First-principles data

formula; symmetry; case; method; remark; result; expt.
Ba₂CuInO₃S; P4/nmm; -; MACE-MPA-0 (machine-learned potential); -; V/N 18.5 A^3/atom; -
dinickel boride (Ni₂B); I4/mcm; -; SevenNet-0 (machine-learned potential); -; V/N 8.8 A^3/atom; volume 8.82 Å³/atom (diffraction)
TiCuB; P-3m1; +3% biaxial strain in the (0001) plane; r²SCAN; -; "cell parameter a 3.075 Å; unit cell dimension c 8.776 Å; density ρ 5.647 g cm⁻³; nearest-neighbor distance averaged over all atoms 2.192 Å; distance from boron to the closest atom in its first coordination shell 1.776 Å; maximum first-shell bond length around boron 1.776 Å"; -
Ag5Al4; Immm; -2.4% biaxial strain in the (010) plane; EAM (force field); doubtful: it relaxed to a cell whose proportions differ from the given one's by over 8%; "ΔE vs. the undeformed cell 9.695 meV per atom; mean in-plane stress (negative in compression) -3.867 GPa"; -
TiNi₅As; P4/mmm; -; MS2; doubtful: it includes the strain energy of another functional's geometry; formation energy from the elements -0.33 eV per atom; -
SmMn2Sn2; I4/mmm; -; GGA-PBEsol; not the ground state; "average DOS within approximately ±0.2 eV of the Fermi level 2.931 states/eV per atom; spin polarization P close to the Fermi level 60.10 %; maximum local spin moment 5.610 μB"; -
CdSn₄Se₅; I4/mmm; -; DFT-LDA; doubtful: it includes the strain energy of another functional's geometry; formation energy from the elements -0.46 eV per atom; -
Au2Co2TeO6; C2/m; +3% biaxial strain in the (010) plane; GGA-PBEsol; -; magnetic moment 0.54 μB/atom; -
C14H10N4O4; P-1; -; r²SCAN; -; computed smallest direct gap 2.908 eV; -
ordered TaSe₀.₂₅S₂.₇₅; Pm; +2% biaxial strain in the (010) plane, other dimensions held; SG4; -; average DOS within approximately ±0.4 eV of the Fermi level 0.208 states/eV per atom; -
Nb₃CrC₂N₂; P3m1; on the lattice of Nb3MoC2N2; GGA-PBEsol; -; average DOS within approximately ±0.2 eV of the Fermi level 0.541 states/eV per atom; -
Si₂HCl₅; P2₁/c; -; r2SCAN+D3(BJ); -; lowest zone-centre optic mode frequency (negative when imaginary) 19.91 cm^-1; -
Sr₂MnBr₆; R-3; -; vdW-DF-C09; -; magnetic moment 0.56 μB/atom; -
C₂H₆Hg; P2₁/c; at 1 GPa; HSE06+D3; -; V/N 10.2 A^3/atom; -
Li₆PO₅I; F-43m; +3% biaxial strain in the (001) plane; GLLB-SC; -; average electron effective mass 0.53 m₀; -
C₈H₈O₂Te₂; P-1; -; r²SCAN; doubtful: it includes the strain energy of another functional's geometry; formation energy from the elements -0.11 eV per atom; -